Computed values

We ran r²SCAN on NiAs (nickel monoarsenide) (space group I4/mmm, No. 139) and found that its enthalpy of formation is -0.12 eV/atom. When NiAs (hexagonal, P63/mmc) is measured, the formation enthalpy is -72 kJ/mol, or -0.373 eV/atom (298 K).
We ran r²SCAN on C40 TaSi2 (space group P6222) and found that its enthalpy of formation is -0.46 eV/atom. In the lab, it shows a formation enthalpy of -119.2 kJ/mol (hexagonal).
We ran r²SCAN on TbMgNi2Sb2 (space group R3m) and found that its enthalpy of formation is -0.68 eV/atom.
We ran r²SCAN on MgCN2 (space group R-3m) and found that its enthalpy of formation is -0.76 eV/atom. Measurements on it find a formation enthalpy of -61 kcal/mol (298 K).
We ran r²SCAN on NdNiRuP₂ (space group P4/nmm, No. 129) and found that its enthalpy of formation is -1.10 eV/atom.
We ran GGA-PBE on La3Sn (space group Pm-3m) and found that its enthalpy of formation is -0.48 eV/atom.
We ran r²SCAN on Pt₂Sc₂O₇ (space group Fd3̄m, No. 227) and found that its enthalpy of formation is -2.15 eV/atom.
When Pd4PtSnP (space group Pmma) is calculated with r²SCAN, the enthalpy of formation is -0.54 eV/atom.
We ran r2SCAN+rVV10 on Pt3In8 (space group Pm-3m) and found that its enthalpy of formation is -0.44 eV/atom.
When Ga₄Te (space group P3̄m1, No. 164) is calculated with r²SCAN, the enthalpy of formation is -0.05 eV/atom.
When KHg2-type SrAl₂ is calculated with r²SCAN, the enthalpy of formation is -0.30 eV/atom.
When K₂NaScBr₆ (space group P2₁/c, No. 14) is calculated with r²SCAN, the enthalpy of formation is -1.97 eV/atom.
When Cs2Cu7Te2Se4 (space group P4mm) is calculated with r²SCAN, the enthalpy of formation is -0.46 eV/atom.
When PaRu₃Be (space group Pm3̄m, No. 221) (no spin) is calculated with r²SCAN, the enthalpy of formation is -0.36 eV/atom.
When Li₃P (trilithium phosphide) (space group Fm3̄m, No. 225) is calculated with r2SCAN+rVV10, the enthalpy of formation is -0.76 eV/atom.
When Si53Se (space group F-43m) is calculated with r²SCAN, the enthalpy of formation is 0.03 eV/atom.
We ran r²SCAN on BaSrHf₂O₆ (space group I4̄2m, No. 121) and found that its enthalpy of formation is -3.64 eV/atom.
When Y₈Sb₇ (space group Fm3̄m, No. 225) is calculated with r²SCAN, the enthalpy of formation is -1.25 eV/atom.
When ThRhP (space group P-3m1) is calculated with r²SCAN, the enthalpy of formation is -1.45 eV/atom.
We ran r2SCAN+rVV10 on SrRuP (space group P4/nmm) and found that its enthalpy of formation is -0.94 eV/atom.
When YCu₂P₂ (space group P3̄m1, No. 164) is calculated with GGA-PBEsol, the enthalpy of formation is -0.78 eV/atom.
We ran vdW-DF-cx on HfSe₃ (hafnium triselenide) (space group P2₁/m, No. 11) and found that its enthalpy of formation is -1.03 eV/atom.
We ran r2SCAN+rVV10 on CsPbI₃ (caesium lead triiodide) (space group P4/mmm, No. 123) and found that its enthalpy of formation is -1.11 eV/atom. Experimentally, CsPbI3 (Pnma) has a formation enthalpy of -538.9 kJ/mol (solution calorimetry in DMSO).
We ran r²SCAN on ordered Ga₁.₅Al₀.₅O₃ (space group R3, No. 146) and found that its enthalpy of formation is -2.36 eV/atom.